crystal; space group; system; measured; functional; result
ScFe2; Fd-3m; transition: Curie; -; PBE linear response; "Weiss temperature from linear-response exchange parameters 901 K; linear-response magnon bandwidth W 452 meV; spin-wave stiffness D from linear response 563 meV Å²"
K2NiF4-type NiRb2F4; -; -; -; HSE; computed band gap 6.28 eV
CaB2O4; C2/c; -; -; HSE; computed band gap 7.17 eV
AlEu2SiO6; P4/mmm; -; -; HSE; enthalpy of formation -3.01 eV/atom
TaTl3Te4; I-43m; -; -; r²SCAN; volume 37.1 Å3/atom
TiScN2; R-3m; -; -; GGA-PBE; "modulus of elasticity in shear 178.8 GPa; Young's modulus E 429 GPa"
Zn4TiZr; F-43m; -; -; r²SCAN; "highest magnetic moment on any atom 1.36 Bohr magnetons; Js 0.31 T; magnitude of the spin polarization at the Fermi level 20 %; energy gain of the FM state over the most stable alternative spin configuration 48 meV per magnetic atom"
Os2TaB; Pnma; -; -; GGA-PBE; volume 13.0 Å3/atom
AsOCl3; Cmc21; -; -; rev-vdW-DF2; volume 28.1 Å3/atom
RbAuBr2; R-3m; -; -; r²SCAN+rVV10; "modulus of elasticity in shear 7 GPa; Young's modulus E 18 GPa"
AlCdLu; P63mc; -; -; r²SCAN; bulk modulus B0 74 GPa
Pt2Th; I4/mmm; -; band gap = 0 eV (metallic, no gap); r²SCAN+D4; computed band gap 0.00 eV
KNbF6; Fm-3m; -; -; GGA-PBE; enthalpy of formation -3.19 eV/atom
Na2TiO3; Cmcm; -; -; r²SCAN; net spin moment 0.00 Bohr magnetons per atom
AuAgBr2; C2/m; -; -; r²SCAN+rVV10; "density 7.14 g/cc; E_compound − E_competing phases 60 meV per atom; crystal binding energy relative to isolated atoms 2.72 eV/atom"
Lu5YO9; Cm; -; -; r²SCAN; "density 9.43 g/cc; E_compound − E_competing phases 39 meV per atom; crystal binding energy relative to isolated atoms 7.24 eV/atom"
TiK2P2; Ibam; -; -; HSEsol; volume 28.4 Å3/atom
CaNiF6; R-3m; -; -; r²SCAN; enthalpy of formation -2.67 eV/atom
FeB2O4; P-1; element: Fe; -; PBEsol+U+V; "average U value from linear response theory 7.02 eV; metal–ligand Hubbard ⟨V⟩ (LR) 0.74 eV; fraction of d character at the top of the valence band in PBEsol+U+V 14 %"
Mo5Na4O16; I4/mmm; -; -; r²SCAN; "density 4.55 g/cc; E_compound − E_competing phases 53 meV per atom; crystal binding energy relative to isolated atoms 5.26 eV/atom; N(EF) 0.14 per eV per atom"
Pt3Fe2Na; P6/mmm; -; -; r²SCAN; net spin moment 1.24 Bohr magnetons per atom
NbBa2TlO6; R-3; -; -; HSE; ε(0) 43.9
Mn2LiAsO6; R3; -; -; r²SCAN+U; enthalpy of formation -1.91 eV/atom
double perovskite ReMnCa2O6; -; -; -; HSE; computed direct band gap 1.30 eV